| compound | space group | system | functional | remark | result | experiment |
|---|---|---|---|---|---|---|
| InScCu2 | Immm | - | PET-OMat-S (machine-learned potential) | - | volume 16.4 Å³/atom | InScCu2 (Fm-3m): volume = 16.09 Å³/atom (diffraction) |
| zinc rhodium nickel carbide (ZnRh₂NiC) | P4/mmm | - | MS1 | - | density of states within about 0.2 eV of the Fermi level 0.301 states/eV per atom | - |
| RbMgAs | P4/nmm | - | GGA-PBEsol | - | bulk modulus 26 GPa | - |
| MgCu₂SiS₄ | I4̄2m | - | mBEEF | - | volume 18.7 Å³/atom | MgCu2SiS4 (Pmn21): volume = 18.83 Å³/atom (293 K, diffraction) |
| SbNO | P3₂ | - | r²SCAN | without LO-TO splitting | highest zone-center phonon frequency 864 cm-1 | - |
| sodium magnesium antimonide (NaMgSb) | P4/nmm | - | PBEsol on HSE06 bands with spin–orbit coupling | - | hole mobility at 300 K (mean over directions) 69.35 cm²/(V s); hole mobility at 300 K (in the basal plane) 88.20 cm²/(V s); hole mobility at 300 K (along c) 31.65 cm²/(V s) | - |
| BaMgAu2Sn | I-4m2 | - | HISS | - | calculated band gap 0.00 eV | - |
| SrCaOTe | P63mc | - | r2SCAN+D3(BJ)-ATM | - | formation energy -2.28 eV/atom | - |
| cooperite (PtS) | - | +2% strain along [100], no Poisson relaxation | GW (G0W0 from r2SCAN) | - | calculated band gap 1.27 eV | unstrained PtS (P42/mmc): optical gap = 0.8 eV (298 K) |
| B₂NSb | R3m | - | PET-OMat-S (machine-learned potential) | without LO-TO splitting | highest zone-center phonon frequency 1078 cm-1 | - |
| magnesium tin telluride (MgSnTe₂) | R3̄m | - | GGA-PBEsol | - | lowest optical phonon at the zone centre (negative if imaginary) 68.09 cm⁻¹ | - |
| ordered In₀.₅Ga₀.₂₅Al₀.₂₅Sb | Amm2 | - | r²SCAN | without LO-TO splitting | highest zone-center phonon frequency 303 cm-1 | - |